Computed values

Formula	Symmetry	Case	Functional	Remark	Result	lab value
GaTe	-	nanosheet, isotropic in-plane strain of +2.4%	PBEsol	-	ionization potential 5.3 eV	-
CeLaTe6	-	nanosheet, isotropic in-plane strain of +0.5%	PBEsol	doubtful	electronic density of states near the Fermi level (within about 0.2 eV) 0.733 states/eV per atom; spin polarization P close to the Fermi level 63.40 %; largest on-site spin moment 0.567 Bohr magnetons	-
Re2Si	I4/mmm, No. 139	-	PBEsol	-	calculated density 16.50 g/cm³; mean distance to the closest neighbouring atom 2.551 Å; lattice parameter a 2.912 Å; c 9.509 Å; mean distance between the silicon site and the 14 closest atoms 2.754 Å	-
CrNbN2	R-3m, No. 166	-	r²SCAN	doubtful: it relaxed to a cell whose proportions differ from the given one's by over 8%	net magnetic moment μ 0.6 Bohr magnetons per atom	-
Ga4P3As	I-42m, No. 121	-	r²SCAN	-	ΔEf -0.5 eV/atom	-
Co6CuAl	P4/mmm	-	MACE-MPA-0 (machine-learned potential)	-	Hill shear modulus 69.32 GPa; VRH Young's modulus 183.4 GPa; C11 217.6 GPa; C12 149.8 GPa; C13 149.0 GPa; C33 224.1 GPa	-
Fe2Co3Ni3	Fmmm, No. 69	-	MACE-MPA-0 (machine-learned potential)	-	ΔEf 0.0 eV/atom	-
half-Heusler YPdBi	-	-	r²SCAN	doubtful: the gap is so narrow that the bands may be crossed or inverted	calculated minimum direct band gap 0.139 eV	band gap = 0.1 eV (4.6 K, scanning tunnelling spectroscopy)
MoFeB8	C2/m, No. 12	-2.25% strain applied along the [010] axis	MACE-MPA-0 (machine-learned potential)	-	atomic volume 8 Å³ per atom	-
HfZr3S8	Amm2	-	HSE06@PBE	-	calculated minimum direct band gap 2.023 eV	-
Mo	Im-3m, No. 229	-	PBE	-	incompressibility 263 GPa	bulk modulus = 261 GPa (bcc)
Ge2BiGa3Se8	C222, No. 21	-	PET-OMAD-S (machine-learned potential)	-	atomic volume 23 Å³ per atom	-
SnSi3	R3	-	r2SCAN+rVV10	doubtful: it includes the strain energy of another functional's geometry	ΔEf 0.1 eV/atom	-
TiNb2MoN4	P3m1, No. 156	(11-20) in-plane biaxial strain of +1%	PBE	-	calculated band gap 0.0 eV	-
TaNb3CN3	Pmm2	+0.5% uniaxial strain along [001]	PET-OMAD-S (machine-learned potential)	-	atomic volume 11 Å³ per atom	-
HfNb2Mo3N6	P3m1, No. 156	-1.5% strain applied along the [1-100] axis	r²SCAN	-	lattice parameter a 2.883 Å; c 17.31 Å; calculated density 9.714 g/cm³; mean distance to the closest neighbouring atom 2.194 Å; shortest Mo nearest-neighbour distance 2.176 Å; longest Mo–X distance (X = first-shell neighbor) 2.198 Å	-
FeF2	P42/mnm, No. 136	-	PBEsol	-	incompressibility 109 GPa	bulk modulus = 99.6 GPa (rutile, isothermal, ultrasonic)
RhO2	P42/mnm	on the lattice of RuO2	PBE	-	electronic density of states near the Fermi level (within about 0.2 eV) 0.609 states/eV per atom	-
VS	Cmcm, No. 63	-	PET-OMat-S (machine-learned potential)	-	ΔEf -0.9 eV/atom	VS (phase not stated): formation enthalpy = -45 kcal/mol (298 K)
YScN2	P3m1, No. 156	-	vdW-DF2	doubtful: it includes the strain energy of another functional's geometry	ΔEf -2.1 eV/atom	-
TiMoSe2Te2	P-6m2, No. 187	-	LDA	-	electronic density of states near the Fermi level (within about 0.2 eV) 0.466 states/eV per atom	-
ZnGeAs2	R3m, No. 160	-	PBE	-	ΔEf -0.1 eV/atom	ZnGeAs2 (I-42d): formation enthalpy = -73.2 kJ/mol
PdNi	P-6m2, No. 187	(10-10) in-plane biaxial strain of +0.75%	SCAN	-	electronic density of states near the Fermi level (within about 0.2 eV) 1.961 states/eV per atom; average Fermi velocity 2.055 10⁵ m/s; spin polarization P close to the Fermi level -86.19 %; largest on-site spin moment 0.953 Bohr magnetons	-
In2BP3	P3m1, No. 156	-	PBEsol	-	atomic volume 21 Å³ per atom	-
TiCu	R-3m, No. 166	-	PET-OMAD-S (machine-learned potential)	without LO-TO splitting	maximum zone-center phonon frequency (no LO-TO splitting) 234 cm⁻¹	-
ZnSnO3	R3c, No. 161	(0001) in-plane biaxial strain of +1%	PBE+D3(BJ)	doubtful	hole effective mass (harmonic mean over directions) 3.412 m_0	-
Ti3HfCAs3	R3m	-	PBE	-	ΔEf -0.8 eV/atom	-
Ga3AlN4	Pm	+2.4% uniaxial strain along [010], other dimensions held	PBEsol	-	me* 0.20 m_0	-
GaAlO3	Cm, No. 8	-	PBEsol	-	me* 0.31 m_0	-
PbSiCSn	R3m, No. 160	-	rev-vdW-DF2	-	ΔEf 0.4 eV/atom	-
cubic perovskite CsCdF3	Pm-3m, No. 221	-	r²SCAN	-	atomic volume 18 Å³ per atom	-
HfZr2Cr	Pmmm, No. 47	(010) in-plane biaxial strain of -2%	PBEsol	-	atomic volume 19 Å³ per atom	-